Simulation summary

When LiCrTe2 (P-3m1) is measured, the ordered moment is 2.36 μB (for Cr, 4 K, neutron powder diffraction). When LiCrTe₂ (space group R-3m) is calculated with r2SCAN+rVV10, the site magnetic moment (max.) is 3.20 μB, the magnetization is 0.00 T and the FM stabilisation energy against the most favourable competing order is -6 meV per magnetic atom. We ran r2SCAN on Zr₃Al (space group Pm-3n) (remark: the magnetic order is undecided) and found that its site magnetic moment (max.) is 0.06 μB, its magnetization is 0.05 T, its magnitude of the spin polarization at the Fermi level is 36 % and its FM stabilisation energy against the most favourable competing order is 2.5 meV per magnetic atom. We ran r2SCAN+U on MgNi2(BO3)2 (space group Pnnm) and found that its site magnetic moment (max.) is 1.72 μB, its magnetization is 0.00 T and its FM stabilisation energy against the most favourable competing order is -8 meV per magnetic atom. When Sc₂ZrNi₂ (space group C2/m) is calculated with r2SCAN, the site magnetic moment (max.) is 0.11 μB, the magnetization is 0.05 T and the magnitude of the spin polarization at the Fermi level is 14 %.